Simulation summary

CaGeS2 (Fd-3m, No. 227) was studied in HSE06, where its calculated smallest direct gap equals 2.764 eV and its median energy of the optical transitions equals 5.167 eV.
Within ωB97X, Sr2Sc2O5 (Pbam, No. 55) (at 6 GPa) is found to have a calculated smallest direct gap of 9.489 eV.
Within LC-ωPBE, PbCd3S4 (Pm) (+1.5% biaxial strain in the (001) plane) is found to have a calculated smallest direct gap of 7.159 eV.
Within rMGGAC, NaGeBiTe3 (P3m1, No. 156) (-1% uniaxial strain along [0001]) is found to have a calculated smallest direct gap of 1.640 eV.
PbGe3Te4 (R3m, No. 160) (at 2 GPa) was studied in HSE06, where its calculated smallest direct gap equals 0.793 eV and its median energy of the optical transitions equals 2.374 eV.
Ba2BiTaO6 (Pmm2, No. 25) (-2% uniaxial strain along [010]) was studied in HSE06@PBE, where its calculated smallest direct gap equals 3.394 eV. As measured, Ba2BiTaO6 (R-3) has a band gap of 3.2 eV (film, 40 nm, optical absorption).
BeCuGaSe3 (Cc, No. 9) (-0.5% biaxial strain in the (001) plane) was studied in PBE0, where its calculated smallest direct gap equals 2.841 eV.
Within GW (G0W0@r2SCAN), CaAl2S4 (I422, No. 97) (+1.6% uniaxial strain along [100]) is found to have a calculated smallest direct gap of 5.623 eV. As measured, CaAl2S4 (Fddd) has an optical gap of 4.83 eV (at 13 K, by optical absorption, on a single crystal).
InNbP2O8 (C2/m) was studied in r²SCAN, where its calculated smallest direct gap equals 2.069 eV.
NaLi2LuP2 (P-3m1) was studied in HSE06, where its calculated smallest direct gap equals 2.249 eV and its hole mass (harmonic mean over directions) equals 0.309 m_e.
Within rev-vdW-DF2, C2H7N3O2 (P-1, No. 2) is found to have a calculated smallest direct gap of 3.783 eV.
Hf4SnS4Se6 (P3m1, No. 156) was studied in r2SCAN+rVV10, where its calculated smallest direct gap equals 1.330 eV.
bismite (Bi2O3) (-2% uniaxial strain along [100]) was studied in HSE06, where its calculated smallest direct gap equals 3.554 eV. Experimentally, unstrained Bi2O3 (β, tetragonal, P-421c) has a band gap of 2.58 eV.
double perovskite Sr2YTaO6 (at 8 GPa) was studied in DD-PBE0, where its calculated smallest direct gap equals 6.123 eV. As measured, Sr2YTaO6 (P21/c) at ambient pressure has an optical gap of 4.7 eV (at room temperature, from the onset of optical absorption).
Cu4Cd2Ge2SeSTe6 (Cm) (-1.5% biaxial strain in the (001) plane) was studied in HSE06, where its calculated smallest direct gap equals 0.810 eV, its energy relative to the unstrained cell equals 5.087 meV/atom and its mean in-plane stress, positive in tension equals -1.894 GPa.
Within r²SCAN, YAlO3 (Pnma) is found to have a calculated smallest direct gap of 6.260 eV.
Within LDA, ordered Rb0.5K0.5Br0.5I0.5 (P4/mmm, No. 123) (-1.6% biaxial strain in the (110) plane) is found to have a calculated smallest direct gap of 3.802 eV.
Within r²SCAN, Mg7Se5Te2 (R3m, No. 160) (+2% uniaxial strain along [11-20], other dimensions held) is found to have a calculated smallest direct gap of 2.131 eV.
Within HSE06+D3, COS (R3m, No. 160) is found to have a calculated smallest direct gap of 6.374 eV.
Rb3SiH7 (P4/mbm, No. 127) (on the lattice of K3SiH7) was studied in r²SCAN, where its calculated smallest direct gap equals 3.335 eV.
beta-TeO2 (-4.5% biaxial strain in the (001) plane) was studied in HSE06+D3, where its calculated smallest direct gap equals 3.272 eV and its mean in-plane stress, positive in tension equals -4.347 GPa. In experiments on unstrained TeO2 (Pbca), the optical gap is 3.7 eV (optical absorption).
zinc-blende MgSe (F-43m, No. 216) (+2.25% shear strain between [001] and [110]) was studied in mBEEF, where its calculated smallest direct gap equals 3.721 eV. Experiment gives unstrained MgSe (zinc blende, F-43m) a band gap of 4.05 eV (300 K).
Within HSE06, Lu2CS (R-3m, No. 166) (remark: doubtful) is found to have a calculated smallest direct gap of 0.829 eV.
Within HSE06, cristobalite-type GeO2 (P41212, No. 92) is found to have a calculated smallest direct gap of 5.499 eV, a shear modulus (Hill average) of 26.60 GPa, a Young's modulus (Hill average) of 54.34 GPa, an elastic constant C11 of 47.02 GPa, an elastic constant C12 of 2.28 GPa and an elastic constant C13 of 7.39 GPa. In experiments on GeO2 (amorphous), the Young's modulus is 43.1 GPa. In experiments on GeO2 (amorphous, vitreous), the shear modulus is 18.9 GPa (77 K). In experiments on GeO2 (rutile, P42/mnm), the band gap is 4.6 eV (single crystal, spectroscopic ellipsometry).
Within HSE06, PbCd4Se5 (R3m, No. 160) is found to have a calculated smallest direct gap of 1.764 eV.
Mg2Cd4Se4TeS (Cm, No. 8) (on the lattice of Mg2Zn4Se4TeS) was studied in HSE06 (remark: doubtful: a control may not isolate what it is meant to, or may not be quite as described), where its calculated smallest direct gap equals 2.103 eV and its hole mass (harmonic mean over directions) equals 0.465 m_e.
LiIn5S4Se4 (P-42m, No. 111) (-1% uniaxial strain along [110]) was studied in evGW0@r2SCAN, where its calculated smallest direct gap equals 2.371 eV.
Within HSE06, PbGe7SeTe7 (Cm, No. 8) is found to have a calculated smallest direct gap of 0.725 eV.
Within WC, ordered Ga0.25Al0.75P0.5Sb0.5 (Cm, No. 8) (+1% biaxial strain in the (001) plane) is found to have a calculated smallest direct gap of 0.367 eV.
SrPb5Te6 (C2/m) was studied in HSE06, where its calculated smallest direct gap equals 1.554 eV and its hole mass (harmonic mean over directions) equals 0.213 m_e.
Within DD-r2SCANH, In3Al3P4As2 (P3m1, No. 156) (+1% biaxial strain in the (0001) plane) is found to have a calculated smallest direct gap of 1.929 eV.
α-BaCu2Se2 (-1.2% biaxial strain in the (001) plane) was studied in HSE06, where its calculated smallest direct gap equals 1.729 eV. Measurements on BaCu2Se2 (Pnma) find an optical gap of 1.8 eV (roughly, at room temperature, by optical transmission and diffuse reflectance, on a polycrystal).